Formula  Symmetry  System  Functional  Calculated band gap [eV]  experiment
CaMnAs₂  P2₁/m  -  r2SCAN  0.00  -
potassium metathiosilicate  C2/m  -  HSE06  3.78  -
Ba3LaAs3  R3c  -  HSE06  1.40  -
vacancy-ordered double perovskite cesium titanium iodide  -  -  HSE06  1.80  optical gap = 1.02 eV (powder, indirect optical onset)
Cd3As2  I-42d  -  HSE06  0.00  Cd3As2 (I41/acd): optical gap = 0.2 eV (5 K, infrared reflectivity)
K₃H(BH₄)₂  P3̄m1  -  r2SCAN+rVV10  4.13  -
Mg2ScRuO6  R3  -  r2SCAN  1.42  -
CsPO₂S  P1̄  -  r2SCAN0  6.57  -
ZrNi₄C₂  P4₂/mnm  -  r2SCAN  0.00  -
Li₂SrGe  Pmmn  -  HSE06  0.00  -
hexagonal lithium peroxide  -  -  r2SCAN+rVV10  2.81  optical gap = 3.0 eV (powder, 295 K, UV/Vis diffuse reflectance)
BaSbBr  Pnma  -  HSE06  0.00  -
ZrIn2  I41/amd  no spin  PBE  0.00  -
LaThTe2Cl3  Cmcm  -  HSE06  0.09  -
SrSbAs  P2₁/m  -  r2SCAN+rVV10  0.00  -
MgSO4  I-4  -  HSE06  7.39  -